- Sb₂STeSe (space group P2/m, monoclinic): LDA (remark: doubtful: it includes the strain energy of another functional's geometry) heat of formation -0.24 eV/atom
- NbCuNi6 (space group Cmmm), -2% biaxial strain in the (001) plane: GGA-PBEsol lowest optical phonon frequency at Γ (imaginary shown as negative) 107.4 cm⁻¹
- Na2InI3 (space group Immm): WC (remark: doubtful) effective mass of electrons 0.36 m₀
- BaAu₂GaGe (barium gold gallium germanide) (space group I-4m2, tetragonal), ε_biax = -2.25% in the (110) plane, all other strains zero: SevenNet-0 (machine-learned potential) (remark: without LO-TO splitting) top zone-centre optical mode 158 cm⁻¹
- CdO (cadmium oxide) (space group P3₂21, trigonal), in the unit cell of HgO: r2SCAN+rVV10 DOS within ~0.4 eV of EF 0.160 states/eV per atom
- Pd-Ga-Al compound PdGaAl (space group F-43m, cubic): HISS lowest optical phonon frequency at Γ (imaginary shown as negative) 178.7 cm⁻¹
- ScC2 (space group P6/mmm), on the lattice of ScB2: MS0 theoretical band gap 0.00 eV
- LiInSSe (space group I212121), -1.5% uniaxial strain along [100]: GGA-PBEsol lowest optical phonon frequency at Γ (imaginary shown as negative) 69.91 cm⁻¹, one-third of the trace of the high-frequency dielectric tensor 5.686, mean long-wavelength refractive index 2.385
- HfZr2Rh6Ga3 (space group Immm), at 5 GPa: r²SCAN theoretical band gap 0.00 eV
- Bi₃Y₃La₃Te₂Se (space group Cm, monoclinic): HSE DOS within ~0.4 eV of EF 0.389 states/eV per atom, E_mix (ref. LaYBiTe and LaYBiSe, both R3m) 6.902 meV atom⁻¹
- V2TiMoS8 (space group Pmm2): PBEsol+SOC DOS within ~0.4 eV of EF 0.527 states/eV per atom, largest atomic spin magnetic moment 0.756 μ_B, maximum absolute m_orb over all atomic sites 0.002 μ_B
- C16 Zr₂Ni: PBEsol+DMFT theoretical band gap 0.00 eV [expt.: band gap = 0 eV (a metal, no gap)]
- BaSr2Cd2O5 (space group C2/m): HSE effective mass of electrons 0.32 m₀
- SnSTe (space group P6₃mc, hexagonal), under uniaxial strain of +2% in the [1-100] direction: r2SCAN+D3(BJ) a-axis length 3.947 Å, length of lattice vector c 12.32 Å, ρ_calc 5.643 g cm⁻³, mean nearest-neighbour (NN) spacing 2.725 Å, smallest first-neighbour distance of tellurium 2.888 Å, longest Te bond length in the first coordination shell 2.889 Å
- Ba-I, ε_biax = +3% in the (001) plane, all other strains zero: HSE theoretical band gap 0.00 eV [expt.: unstrained Ba (bcc, Im-3m): band gap = 0 eV (a metal, no gap)]
- SrP (space group C2/m): PET-OMAD-S (machine-learned potential) frequency of the highest optical mode at Γ in the computed cell 507.7 cm⁻¹
- Cd₃S₂Se (space group Immm, orthorhombic), pressurized to 1 GPa: HSE V/N 20.9 Å³ per atom
- Mg-Hf-Zn-Ga compound MgHfZnGa (space group Pmmm, orthorhombic): rVV10 heat of formation -0.25 eV/atom
- TiSe (titanium selenide) (space group Pnma, orthorhombic): r²SCAN DOS within ~0.4 eV of EF 0.572 states/eV per atom
- In₄ZnAs₄S (space group R3m, rhombohedral): r2SCAN+D4+SOC (remark: doubtful: it includes the strain energy of another functional's geometry) heat of formation -0.45 eV/atom
- BaCl₂ (barium chloride) (space group P-62m, hexagonal): GGA-PBEsol one-third of the trace of the high-frequency dielectric tensor 3.415, mean long-wavelength refractive index 1.848, birefringence (ne − no) -0.024 [expt.: BaCl2 (monoclinic): refractive index = 1.7361 (single value)]
- Mo₅WH₆ (molybdenum tungsten hydride) (space group P-62m, hexagonal): r²SCAN DOS within ~0.4 eV of EF 0.436 states/eV per atom, frequency of the highest optical mode at Γ in the computed cell 1091 cm⁻¹, E_mix (ref. WH and MoH, both P63/mmc) -0.900 meV atom⁻¹
- Au-Ag-In compound AuAg₄In₃ (space group P-6m2, hexagonal): GGA-PBEsol (remark: without LO-TO splitting) top zone-centre optical mode 171 cm⁻¹
- Ni₂SrB₂N (space group I4/mmm, tetragonal), in the unit cell of SrRh₂B₂N: GGA-PBEsol (ρλ)_c 15.70 10⁻¹⁶ Ω m²